SnGe2SeTe2 in I4/mmm by SOGGA11 → calculated energy gap 0.00 eV
AgCrP2S6 in P2/c, -2.4% uniaxial strain along [001] by PBEsol+DMFT (remark: not the ground state) → calculated energy gap 1.20 eV; vs lab value: unstrained AgCrP2S6 (P2/c): optical gap = 1.32 eV (300 K, absorption onset from transmission and reflection)
C4H10NO5Re in Pca21, P = 0.5 GPa by HSE06+D3 → calculated energy gap 5.28 eV
In5As3S3 in Pmm2 by PBE0 → calculated energy gap 1.64 eV
Ni2AgCu5 in C2/m, uniaxial strain ε = +3% along [001] by PBEsol → calculated energy gap 0.00 eV
TiSn2O6 in P-31m by r2SCAN → calculated energy gap 2.72 eV
C14H18Ag2Cl4N2 in C2/m, -1.5% biaxial strain in the (001) plane by HSE06+D3 → calculated energy gap 1.47 eV
AuCuS in Cmcm, fixed AgCuS cell by HSE06 → calculated energy gap 0.64 eV